With r²SCAN, we obtain for orthorhombic Sn3InO (Cmcm, No. 63) a volume per atom of 23 Å³ per atom.
With GGA-PBEsol, we obtain for orthorhombic Cu2ZrTe3 (Imm2, No. 44) a volume per atom of 28 Å³ per atom.
Calculations on monoclinic FeIr4 (C2/m, No. 12) (-3% (001) biaxial strain) with PET-OMat-S (machine-learned potential) yield a volume per atom of 13 Å³ per atom.
Experimentally, GeTe (Fm-3m) at ambient pressure has a volume of 26.81 Å³/atom (diffraction). With WC, we obtain for rocksalt germanium(II) telluride (at 4 GPa) a volume per atom of 24 Å³ per atom.
With GGA-PBEsol, we obtain for orthorhombic V2FeNi5 (Cmmm, No. 65) a volume per atom of 11 Å³ per atom.
In experiments on unstrained Sr2TiO4 (I4/mmm), the volume is 13.58 Å³/atom (diffraction). With vdW-DF-cx, we obtain for layered perovskite distrontium titanate (+1% (001) biaxial strain) a volume per atom of 14 Å³ per atom.
Calculations on rhombohedral AuNdO2 (R-3m, No. 166) with GGA-PBEsol yield a volume per atom of 15 Å³ per atom.
With HSE, we obtain for orthorhombic W2Ru5Co (Amm2, No. 38) a volume per atom of 13 Å³ per atom.
With rVV10, we obtain for orthorhombic In2B4N3As3 (Amm2, No. 38) a volume per atom of 17 Å³ per atom.
Measurements on unstrained Ni3Sn (P63/mmc) find a volume of 12.89 Å³/atom (diffraction). Calculations on Ni3Sn (P63/mmc) (+2% uniaxial strain along [11-20]) with GGA-PBEsol yield a volume per atom of 13 Å³ per atom.
In the lab, C8H5ClN4 (P-1) at ambient pressure shows a volume of 11.48 Å³/atom (187 K, diffraction). With rVV10, we obtain for triclinic C8H5ClN4 (P-1, No. 2) (at 4.5 GPa) a volume per atom of 9 Å³ per atom.
With GGA-PBEsol, we obtain for rhombohedral W6Cu7 (R-3m, No. 166) a volume per atom of 13 Å³ per atom.
Experimentally, unstrained Al (Fm-3m) has a volume of 16.41 Å³/atom (diffraction). Calculations on hcp Al (P63/mmc) (-0.8% uniaxial strain along [0001]) with EAM (force field) yield a volume per atom of 17 Å³ per atom.
Calculations on Zr6GaP2 (P-62m) (+3% biaxial strain in the (0001) plane) with LDA+SOC yield a volume per atom of 19 Å³ per atom.
With GGA-PBEsol, we obtain for tetragonal TiIr2Al5 (I4/mmm, No. 139) a volume per atom of 15 Å³ per atom.
With PET-OMat-S (machine-learned potential), we obtain for tetragonal CoRh6Pt (P4/mmm, No. 123) a volume per atom of 14 Å³ per atom.
In the lab, ZrVF6 (Fm-3m) shows a volume of 16.74 Å³/atom (diffraction). Calculations on tetragonal ZrVF6 (I4/mmm, No. 139) with PET-OMat-S (machine-learned potential) yield a volume per atom of 18 Å³ per atom.
Calculations on orthorhombic Sr2Bi2Se7 (Imma, No. 74) with r²SCAN yield a volume per atom of 31 Å³ per atom.
Experimentally, C10H14MgN4O8 (P-1) at ambient pressure has a volume of 9.69 Å³/atom (293 K, diffraction). Calculations on triclinic C10H14MgN4O8 (P-1, No. 2) (at 2 GPa) with HSE06+D3 yield a volume per atom of 8 Å³ per atom.
With r²SCAN, we obtain for tetragonal Ti5W4 (I4/mmm, No. 139) a volume per atom of 16 Å³ per atom.
With GGA-PBEsol, we obtain for CaZn3Se3Te (R3m) a volume per atom of 27 Å³ per atom.
With r²SCAN, we obtain for trigonal Lu3TiSn2N2 (P3m1, No. 156) a volume per atom of 18 Å³ per atom.
With r²SCAN, we obtain for GaVO4 (Pnc2) a volume per atom of 10 Å³ per atom.
With PET-OMat-S (machine-learned potential), we obtain for tetragonal Pd2Co3Pt2Ni (I-4m2, No. 119) a volume per atom of 13 Å³ per atom.
With HSE, we obtain for monoclinic InNbP2O8 (C2/m, No. 12) a volume per atom of 16 Å³ per atom.
With LDA+U, we obtain for tetragonal Pb2Cu2ZnO2S2 (I4/mmm, No. 139) a volume per atom of 15 Å³ per atom.
With MACE-MPA-0 (machine-learned potential), we obtain for orthorhombic Cs2YbBrCl3 (Cmme, No. 67) a volume per atom of 39 Å³ per atom.
Calculations on cubic Nb6NiAg (Pm-3, No. 200) with HISS+SOC yield a volume per atom of 17 Å³ per atom.
With HSE12s, we obtain for rhombohedral TaNb2W4Ti (R-3m, No. 166) a volume per atom of 16 Å³ per atom.
With GGA-PBEsol, we obtain for Pd2Cu2Ag3 (Cm) (+1% biaxial strain in the (010) plane) a volume per atom of 15 Å³ per atom.
Calculations on B8 baria (-3% (10-10) biaxial strain) with r²SCAN+D4 yield a volume per atom of 20 Å³ per atom.
Experimentally, C2N2S3 (Pnma) at ambient pressure has a volume of 20.20 Å³/atom (diffraction). Calculations on orthorhombic C2N2S3 (Pnma, No. 62) (at 8 GPa) with PET-OMat-S+D3(BJ) (machine-learned potential) yield a volume per atom of 14 Å³ per atom.